{"compound": "europium magnesium antimonide (Eu3Mg3Sb4)", "space_group": "I-43d, #220", "method": "PBE+U", "lattice constant a [Å]": 10.61}
{"compound": "BaMn9As5", "space_group": "P63/mmc", "method": "DFT (PBE)", "lattice constant a [Å]": 7.169, "lattice constant c [Å]": 10.69}
{"compound": "cerium ruthenium silicide (CeRu2Si2)", "space_group": "I4/mmm, #139", "method": "DFT (PBEsol)", "lattice constant a [Å]": 4.154, "lattice constant c [Å]": 9.592, "density [g/cm³]": 7.993, "mean distance to the nearest neighbour [Å]": 2.530, "expt.": "a = 4.192, c = 9.78 Å (ThCr2Si2 type)"}
{"compound": "rock-salt NiO", "method": "DFT (PBE)", "lattice constant a [Å]": 4.213, "density [g/cm³]": 6.633, "mean distance to the nearest neighbour [Å]": 2.107, "shortest distance from O to its first shell of neighbours [Å]": 2.107, "longest distance from O to its first shell of neighbours [Å]": 2.107, "expt.": "a = 4.168 Å (face-centred cubic), density 6.8 g/cm³ (NaCl type, pycnometry)"}
{"compound": "O2Si", "space_group": "P6322, #182", "method": "DFT (PBE)", "lattice constant a [Å]": 5.101, "lattice constant c [Å]": 8.629, "density [g/cm³]": 2.053, "mean distance to the nearest neighbour [Å]": 1.620, "shortest distance from Si to another atom [Å]": 1.615, "expt.": "a = 5.01 Å (β-tridymite (intermediate)); O2Si (tridymite, orthorhombic): density 2.27 g/cm³"}
{"compound": "Pr12Mn5Bi intermetallic", "space_group": "Immm, #71", "method": "DFT (PBE)", "lattice constant a [Å]": 10.00, "lattice constant b [Å]": 10.09, "lattice constant c [Å]": 10.42}
{"compound": "AuPb2Sn2", "space_group": "Aea2", "method": "DFT (PBE)", "lattice constant a [Å]": 6.942, "lattice constant b [Å]": 6.821, "lattice constant c [Å]": 11.97, "density [g/cm³]": 9.948, "mean distance to the nearest neighbour [Å]": 2.945}
{"compound": "tantalum tungsten carbide (Ta3WC4)", "space_group": "R-3m, #166", "system": "+2% uniaxial strain along [0001]", "method": "DFT (PBEsol)", "lattice constant a [Å]": 3.108, "lattice constant c [Å]": 31.19, "density [g/cm³]": 14.79, "mean distance to the nearest neighbour [Å]": 2.208, "shortest distance from Ta to its first shell of neighbours [Å]": 2.216, "longest distance from Ta to its first shell of neighbours [Å]": 2.229}
{"compound": "molybdenum chromium nitride (Mo3CrN4)", "space_group": "P-6m2, #187", "system": "+0.8% biaxial strain in the (0001) plane", "method": "DFT (PBEsol)", "lattice constant a [Å]": 2.811, "lattice constant c [Å]": 11.03, "density [g/cm³]": 8.706, "mean distance to the nearest neighbour [Å]": 2.103, "shortest distance from N to its first shell of neighbours [Å]": 2.045, "longest distance from N to its first shell of neighbours [Å]": 2.196}
{"compound": "hafnium titanium niobium nitride (Hf2TiNbN4)", "space_group": "R3m, #160", "system": "+1% biaxial strain in the (0001) plane", "method": "DFT (PBEsol)", "lattice constant a [Å]": 3.139, "lattice constant c [Å]": 30.20, "density [g/cm³]": 10.71, "mean distance to the nearest neighbour [Å]": 2.191, "shortest distance from Nb to its first shell of neighbours [Å]": 2.207, "longest distance from Nb to its first shell of neighbours [Å]": 2.225}
{"compound": "Ge2Si4W3", "space_group": "I4/mmm, #139", "system": "+1.5% biaxial strain in the (001) plane", "method": "DFT (PBEsol)", "lattice constant a [Å]": 3.288, "lattice constant c [Å]": 23.69, "density [g/cm³]": 10.49, "mean distance to the nearest neighbour [Å]": 2.600, "shortest distance from Ge to its first shell of neighbours [Å]": 2.660, "longest distance from Ge to its first shell of neighbours [Å]": 2.704}
{"compound": "Li2Pd3TeO8", "space_group": "R-3m", "method": "DFT (PBE)", "lattice constant a [Å]": 6.100, "lattice constant c [Å]": 16.16, "density [g/cm³]": 5.630, "mean distance to the nearest neighbour [Å]": 1.986}
{"compound": "Cd6S3SeTe2", "space_group": "P3m1, #156", "method": "DFT (PBE)", "lattice constant a [Å]": 4.387, "lattice constant c [Å]": 21.55, "density [g/cm³]": 5.109, "mean distance to the nearest neighbour [Å]": 2.636, "shortest distance from Cd to its first shell of neighbours [Å]": 2.564, "longest distance from Cd to its first shell of neighbours [Å]": 2.869}
{"compound": "GeNi4Si3", "space_group": "Pm, #6", "system": "+2.4% biaxial strain in the (001) plane", "method": "DFT (PBEsol)", "lattice constant a [Å]": 5.307, "lattice constant b [Å]": 3.447, "lattice constant c [Å]": 5.440, "density [g/cm³]": 6.535, "mean distance to the nearest neighbour [Å]": 2.298, "shortest distance from Ni to its first shell of neighbours [Å]": 2.277}
{"compound": "gallium nitride (GaN)", "method": "DFT (PBE)", "lattice constant a [Å]": 3.219, "lattice constant c [Å]": 5.244, "density [g/cm³]": 5.909, "mean distance to the nearest neighbour [Å]": 1.968, "expt.": "a = 3.188, c = 5.183 Å (wurtzite), density 6.15 g/cm³ (wurtzite, 300 K)"}
{"compound": "magnesium thallium indium hydride (Mg2TlInH6)", "space_group": "P4/mmm, #123", "method": "DFT (PBE)", "lattice constant a [Å]": 4.016, "lattice constant c [Å]": 16.09, "density [g/cm³]": 4.784, "mean distance to the nearest neighbour [Å]": 2.171, "shortest distance from In to its first shell of neighbours [Å]": 2.824, "longest distance from In to its first shell of neighbours [Å]": 2.840}
{"compound": "tantalum oxide (Ta2O5)", "space_group": "Pmmn, #59", "system": "+1% biaxial strain in the (001) plane", "method": "DFT (PBE)", "lattice constant a [Å]": 3.908, "lattice constant b [Å]": 13.26, "lattice constant c [Å]": 3.887, "density [g/cm³]": 7.287, "mean distance to the nearest neighbour [Å]": 1.959, "shortest distance from Ta to its first shell of neighbours [Å]": 1.930, "expt.": "unstrained Ta2O5 (orthorhombic): density 8 g/cm³"}
{"compound": "strontium lead titanium oxide (SrPbTi2O6)", "space_group": "I4mm, #107", "method": "DFT (PBEsol)", "lattice constant a [Å]": 5.504, "lattice constant c [Å]": 7.984, "density [g/cm³]": 6.681, "mean distance to the nearest neighbour [Å]": 2.032}
{"compound": "tungsten molybdenum silicide (WMoSi4)", "space_group": "Cmme, #67", "method": "r2SCAN meta-GGA", "lattice constant a [Å]": 4.538, "lattice constant b [Å]": 7.811, "lattice constant c [Å]": 9.078, "density [g/cm³]": 8.094, "mean distance to the nearest neighbour [Å]": 2.585}
{"compound": "indium gallium oxide (InGaO3)", "space_group": "Cm, #8", "system": "+3% uniaxial strain along [010]", "method": "DFT (PBEsol)", "lattice constant a [Å]": 12.08, "lattice constant b [Å]": 3.275, "lattice constant c [Å]": 6.399, "density [g/cm³]": 6.356, "mean distance to the nearest neighbour [Å]": 1.962, "shortest distance from Ga to its first shell of neighbours [Å]": 1.893}
{"compound": "Na2O5Si2", "space_group": "P4/mmm, #123", "method": "DFT (PBE)", "lattice constant a [Å]": 3.440, "lattice constant c [Å]": 7.570, "density [g/cm³]": 3.377, "mean distance to the nearest neighbour [Å]": 1.888, "shortest distance from O to its first shell of neighbours [Å]": 1.698, "longest distance from O to its first shell of neighbours [Å]": 1.757, "expt.": "Na2O5Si2 (low-temperature form, P21/c): density 2.57 g/cm³"}
{"compound": "AsBFeNi", "space_group": "Pm, #6", "system": "at 6 GPa", "method": "DFT (PBEsol)", "lattice constant a [Å]": 5.344, "lattice constant b [Å]": 2.909, "lattice constant c [Å]": 5.754, "density [g/cm³]": 7.832, "mean distance to the nearest neighbour [Å]": 2.093}
{"compound": "wurtzite CdTe", "space_group": "P63mc", "system": "+0.5% uniaxial strain along [1-100]", "method": "DFT (PBEsol)", "lattice constant a [Å]": 4.583, "lattice constant c [Å]": 7.486, "density [g/cm³]": 5.874, "mean distance to the nearest neighbour [Å]": 2.802, "shortest distance from Cd to its first shell of neighbours [Å]": 2.802, "longest distance from Cd to its first shell of neighbours [Å]": 2.806, "expt.": "unstrained CdTe (P63mc): a = 4.57, c = 7.47 Å; unstrained CdTe (wurtzite, P63mc): density 5.9 g/cm³ (300 K)"}
{"compound": "Co3NiSi8", "space_group": "Pm-3m", "method": "DFT (PBEsol)", "lattice constant a [Å]": 5.336, "density [g/cm³]": 5.029, "mean distance to the nearest neighbour [Å]": 2.307, "shortest distance from Ni to its first shell of neighbours [Å]": 2.328, "longest distance from Ni to its first shell of neighbours [Å]": 2.328}
{"compound": "GeMoSi", "space_group": "I4mm, #107", "method": "DFT (PBE)", "lattice constant a [Å]": 3.278, "lattice constant c [Å]": 8.085, "density [g/cm³]": 7.518, "mean distance to the nearest neighbour [Å]": 2.637, "shortest distance from Mo to its first shell of neighbours [Å]": 2.643, "longest distance from Mo to its first shell of neighbours [Å]": 2.772}
{"compound": "palladium arsenide (PdAs2)", "space_group": "I4/mmm, #139", "system": "-1.2% biaxial strain in the (001) plane", "method": "PBE+D3(BJ)", "lattice constant a [Å]": 2.953, "lattice constant c [Å]": 11.58, "density [g/cm³]": 8.426, "mean distance to the nearest neighbour [Å]": 2.704, "shortest distance from Pd to its first shell of neighbours [Å]": 2.704, "longest distance from Pd to its first shell of neighbours [Å]": 2.953, "expt.": "unstrained PdAs2 (pyrite, Pa-3): density 7.94 g/cm³ (298 K)"}
{"compound": "chalcopyrite CuInSe2", "space_group": "I-42d", "system": "+0.75% biaxial strain in the (001) plane", "method": "DFT (PBEsol)", "lattice constant a [Å]": 5.805, "lattice constant c [Å]": 11.48, "density [g/cm³]": 5.773, "mean distance to the nearest neighbour [Å]": 2.453, "shortest distance from Se to its first shell of neighbours [Å]": 2.397, "longest distance from Se to its first shell of neighbours [Å]": 2.622, "expt.": "unstrained CuInSe2 (chalcopyrite, I-42d): a = 5.773, c = 11.55 Å (300 K), density 5.77 g/cm³"}
{"compound": "O3SiZn", "space_group": "Imm2, #44", "system": "+2% biaxial strain in the (010) plane", "method": "DFT (PBEsol)", "lattice constant a [Å]": 2.806, "lattice constant b [Å]": 10.72, "lattice constant c [Å]": 5.985, "density [g/cm³]": 5.218, "mean distance to the nearest neighbour [Å]": 1.849, "shortest distance from O to its first shell of neighbours [Å]": 1.794, "expt.": "unstrained O3SiZn (amorphous): density 3.86 g/cm³ (glass)"}
{"compound": "W2MoReS8", "space_group": "Imm2", "system": "-3.6% uniaxial strain along [100]", "method": "PBE+D3(BJ)", "lattice constant a [Å]": 3.025, "lattice constant b [Å]": 24.39, "lattice constant c [Å]": 5.499, "density [g/cm³]": 7.417, "mean distance to the nearest neighbour [Å]": 2.387, "shortest distance from W to its first shell of neighbours [Å]": 2.387}
{"compound": "AgBr2F3Na4", "space_group": "Immm, #71", "system": "-2% uniaxial strain along [010]", "method": "DFT (PBEsol)", "lattice constant a [Å]": 3.604, "lattice constant b [Å]": 5.359, "lattice constant c [Å]": 18.66, "density [g/cm³]": 3.838, "mean distance to the nearest neighbour [Å]": 2.447, "shortest distance from Br to its first shell of neighbours [Å]": 2.717}
{"compound": "cobalt nickel oxide (CoNiO2)", "space_group": "R-3m, #166", "system": "-1.2% biaxial strain in the (11-20) plane", "method": "DFT (PBE)", "lattice constant a [Å]": 2.898, "lattice constant c [Å]": 14.96, "density [g/cm³]": 6.755, "mean distance to the nearest neighbour [Å]": 2.075, "shortest distance from Co to its first shell of neighbours [Å]": 2.081, "longest distance from Co to its first shell of neighbours [Å]": 2.125}
{"compound": "GePt8Si7", "space_group": "Pm, #6", "system": "+2.4% biaxial strain in the (001) plane", "method": "DFT (PBE)", "lattice constant a [Å]": 6.169, "lattice constant b [Å]": 3.723, "lattice constant c [Å]": 11.13, "density [g/cm³]": 11.89, "mean distance to the nearest neighbour [Å]": 2.440, "shortest distance from Si to its first shell of neighbours [Å]": 2.412}